* Ti2AlB6 (R-3m): LDA bulk modulus K 256 GPa
* cubic Laves phase ZrW2: PBE+rVV10L volume per atom 19 Å^3/atom; vs experiment: volume = 18.51 Å³/atom (diffraction)
* δ′-LiAl3 (Pm-3m): PBEsol ρ(300 K) 5 μΩ cm
* Ti2AlC MAX phase (P6_3/mmc), +2% biaxial strain parallel to (0001): PBEsol volume per atom 14 Å^3/atom
* LiAsO3 (R-3c): RPBE volume per atom 13 Å^3/atom; vs experiment: LiAsO3 (R-3): volume = 9.48 Å³/atom (diffraction)
* BeCu (R-3m): WC density of states N(E) averaged over approximately EF ± 0.4 eV 0.226 states/eV per atom
* KSnP (P63mc): LDA bulk modulus K 35 GPa
* tetragonal rutile SnO2, +0.75% biaxial strain parallel to (001): PBEsol volume per atom 12 Å^3/atom; vs experiment: unstrained SnO2 (P42/mnm): volume = 11.92 Å³/atom (diffraction)
* PdAuSnSb (P3m1): PET-MAD-S 1.6 (machine-learned potential) wavenumber of the lowest-lying optical phonon at the Brillouin zone centre (negative if imaginary) 55.12 cm⁻¹
* Al3NP2 (P3m1), under biaxial strain of +1.6% in the (11-20) plane, other dimensions fixed: PBEsol+D3(BJ) computed bandgap 0.0 eV
* hexagonal La2O3, under uniaxial strain of -1% in the [11-20] direction: SCAN computed lowest direct band-gap energy E_dir 4.351 eV; vs experiment: La2O3 (C-form, Ia-3): optical gap = 5.6 eV (film, onset of strong absorption, UV absorption edge)
* hcp Re (P63/mmc), +1.2% biaxial strain in the (0001) plane: EAM (force field) volume per atom 15 Å^3/atom; vs experiment: unstrained Re (P63/mmc): volume = 14.71 Å³/atom (diffraction)
* TiHfCN (P3m1): MACE-MPA-0 (machine-learned potential) (remark: without LO-TO splitting) ω_max(Γ) 629 cm⁻¹
* Ta2NbN3 (P-6m2): PBEsol (remark: without LO-TO splitting) ω_max(Γ) 629 cm⁻¹
* HfAl3 (Pm-3m), at the lattice parameters of HfIr3: PBEsol (remark: doubtful) average Fermi velocity 7.983 10⁵ m/s
* AlB2-type ScB2 (P6/mmm): LDA (VWN) density of states N(E) averaged over approximately EF ± 0.2 eV 0.311 states/eV per atom, average Fermi velocity 5.966 10⁵ m/s
* wurtzite GaN: PBEsol volume per atom 11 Å^3/atom; vs experiment: volume = 11.52 Å³/atom (diffraction)
* 2H-CuInO2 (P63/mmc): PBEsol elastic stiffness coefficient c33 336.9 GPa, elastic stiffness coefficient c44 17.13 GPa, νH 0.376, vL (polycrystal) 5.363 km/s, speed of sound (shear waves, polycrystal) 2.393 km/s, Debye temperature from elastic constants 336.0 K
* Tl (P63/mmc): PW91 computed bandgap 0.0 eV; vs experiment: band gap = 0 eV (a metal, no gap)
* AlBNAs (R3m), under uniaxial strain of -2% in the [0001] direction: PET-OMAD-S+D3(BJ) (machine-learned potential) volume per atom 12 Å^3/atom
* TaGaN2 (P3m1): MACE-MPA-0 (machine-learned potential) elastic stiffness coefficient c44 40.80 GPa, νH 0.366, vL (polycrystal) 5.084 km/s, speed of sound (shear waves, polycrystal) 2.337 km/s, Debye temperature from elastic constants 337.6 K
* half-Heusler HfPdSn: PET-OMAD-S (machine-learned potential) (remark: without LO-TO splitting) ω_max(Γ) 186 cm⁻¹
* KMgAs (P4/nmm): revTPSS (remark: doubtful) hole effective mass (harmonic mean over directions) 0.668 mₑ
* ZrHfNb2N4 (P-6m2): r²SCAN elastic stiffness coefficient c33 600.2 GPa, elastic stiffness coefficient c44 140.5 GPa, νH 0.257, vL (polycrystal) 7.435 km/s, speed of sound (shear waves, polycrystal) 4.253 km/s, Debye temperature from elastic constants 628.8 K